Calculated properties

Within DFT-HSE06, BaTiP2O8 (space group P-3m1, No. 164) is found to have a theoretical lowest direct band-gap energy E_dir of 4.162 eV, an elastic constant C11 of 40.28 GPa, an elastic constant C12 of 258.7 GPa, an elastic constant C13 of 31.43 GPa, an elastic constant C33 of 78.75 GPa and an elastic constant C44 of -56.83 GPa.
ZrSi2 (space group I4/mmm) was studied in LDA (VWN) (remark: doubtful: it includes the strain energy of another functional's geometry), where its total-energy difference E − E_Cmcm equals 281.3 meV per atom.
Within DFT-PBEsol, ZnSiAs2 (space group Pna2_1, No. 33) (remark: without LO-TO splitting) is found to have a maximum zone-center phonon frequency (no LO-TO splitting) of 401 1/cm.
Within DFT (LDA), Zr3Hf3Ge2Si (space group P-62m) is found to have an electronic density of states near the Fermi level (within about 0.4 eV) of 0.671 states/eV per atom.
TiWC2 (space group R3m, No. 160) was studied in HSE03, where its electronic density of states near the Fermi level (within about 0.2 eV) equals 0.040 states/eV per atom.
Within DFT-r2SCAN, half-Heusler TiCoSb (space group F-43m) (-2% uniaxial strain along [110]) (remark: without LO-TO splitting) is found to have a maximum zone-center phonon frequency (no LO-TO splitting) of 271 1/cm. Experimentally, unstrained TiCoSb (half-Heusler, F-43m) has a highest zone-centre phonon of 264 cm⁻¹ (300 K, Raman spectroscopy).
Li2CdSnTe3Se (space group Cm) was studied in DFT-HSE06, where its heat of formation equals -0.73 eV atom⁻¹.
Within DFT-HSE06, Ba3SnO4 (space group I4/mmm, No. 139) is found to have a heat of formation of -1.95 eV atom⁻¹.
Within PBEsol+DMFT, Y3PdAg2 (space group P4/mmm, No. 123) (P = 1.5 GPa) is found to have a maximum long-time d-shell magnetic moment in the paramagnetic phase of 0.000 μ_B, a largest instantaneous d-electron local moment of 0.747 μ_B and a QP mass enhancement of 1.002.
Ba4Se2BrCl3 (space group Cm, No. 8) (lattice parameters set to Sr4Se2BrCl3 values) was studied in GW (G0W0 from r²SCAN), where its theoretical lowest direct band-gap energy E_dir equals 4.593 eV.
Within DFT-PBEsol, Cs2K2Cd2Te3Se (space group C2, No. 5) (remark: doubtful) is found to have a mh* (harmonic average over directions) of 0.322 m₀.
Within DFT-PBEsol, CsTlInNbTe4 (space group I222) is found to have an average electron effective mass of 0.77 m₀.
CsRbAg2S2 (space group P4mm, No. 99) was studied in r²SCAN+D4, where its volume equals 26.5 Å³ per atom.
CdCN2 (space group R-3m, No. 166) (+1.2% shear deformation between [11-20] and [1-100]) was studied in r²SCAN+D3(BJ), where its static dielectric constant ε0 equals 10.7.
LiScAlBiO6 (space group R3) was studied in WC, where its average electron effective mass equals 0.38 m₀.
Within r²SCAN+D3(BJ), Ca2YS3 (space group P-3m1, No. 164) (+1.5% uniaxial strain parallel to [0001]) is found to have an electronic density of states near the Fermi level (within about 0.2 eV) of 0.213 states/eV per atom, an energy relative to the unstrained structure of 1.539 meV per atom and a stress along the uniaxial loading direction (positive for tension) of 1.523 GPa.
Within DFT-r2SCAN, ZrHf2B6 (space group P6/mmm, No. 191) is found to have a volume of 10.0 Å³ per atom.
Within PET-OMAD-S (machine-learned potential), ZrTi2Ru3 (space group P4/mmm) (remark: without LO-TO splitting) is found to have a maximum zone-center phonon frequency (no LO-TO splitting) of 351 1/cm.
Li2BaSrSb2 (space group P-3m1, No. 164) was studied in DFT-PBEsol, where its elastic constant C13 equals 22.02 GPa, its elastic constant C33 equals 43.14 GPa, its elastic constant C44 equals 29.96 GPa, its Poisson's ratio (Voigt–Reuss–Hill average) equals 0.192, its polycrystalline longitudinal elastic wave velocity vl equals 3.864 km s⁻¹ and its polycrystalline transverse sound velocity equals 2.385 km s⁻¹.
CdHgS2 (space group I-42d, No. 122) was studied in DFT-r2SCAN (remark: without LO-TO splitting), where its maximum zone-center phonon frequency (no LO-TO splitting) equals 282 1/cm.
Within HLE17, ZrSi2C3 (space group Pmm2) is found to have a theoretical energy gap of 0.79 eV.
Fe3Al2Ge (space group P-3m1, No. 164) was studied in DFT-r2SCAN (remark: doubtful), where its heat of formation equals -0.04 eV atom⁻¹.
HgCd3S2Te2 (space group P3m1, No. 156) was studied in DFT-r2SCAN, where its unit-cell parameter a equals 4.397 angstrom, its unit-cell edge length c equals 14.43 angstrom, its mass density equals 5.892 g/cm^3 and its mean NN distance equals 2.629 angstrom.
InAl5As3Sb3 (space group P3m1, No. 156) ((11-20) in-plane biaxial strain of -1%) was studied in sX-LDA, where its theoretical energy gap equals 0.65 eV.